Q: What does DFT (PBEsol) give for Ag2SiSe2Te (space group Cmc21)?
A: The formation energy from the elements is -0.15 eV atom⁻¹.

Q: What does DFT (r2SCAN) give for LuScGe2O7 (space group C2)?
A: The lowest optical phonon frequency at Γ (imaginary shown as negative) is 82.23 cm-1, the mean electronic dielectric constant ε_∞ is 3.480 and the directionally averaged long-wavelength refractive index is 1.865.

Task: estimate the SevenNet-l3i5 (machine-learned potential) result for W2MoSi2C5 (space group P3m1).
Answer: formation energy from the elements 0.26 eV atom⁻¹

Q: What does DFT (r2SCAN) give for MgHg2Zn2Se5 (space group I-4m2) (remark: without LO-TO splitting)?
A: The maximum zone-center phonon frequency (no LO-TO splitting) is 316 cm-1.

Task: estimate the DFT (PBEsol) result for HfZr2 (space group P-6m2).
Answer: average volume per atom 22.0 Å3/atom

Task: estimate the DFT (r2SCAN) result for orthorhombic nickel monogermanide (space group Pnma) (+1.5% uniaxial strain along [010]).
Answer: ρ(300 K) 11.0 micro-ohm cm
As measured, NiGe (Pnma) has a resistivity of 13.5 μΩ cm (film, 73 nm, 295 K).

Task: estimate the DFT (r2SCAN) result for Nb3Ru (space group Pm-3n).
Answer: average volume per atom 17.0 Å3/atom

Task: estimate the DFT (PBEsol) result for Y3AsBi2 (space group P-3m1) (remark: without LO-TO splitting).
Answer: maximum zone-center phonon frequency (no LO-TO splitting) 183 cm-1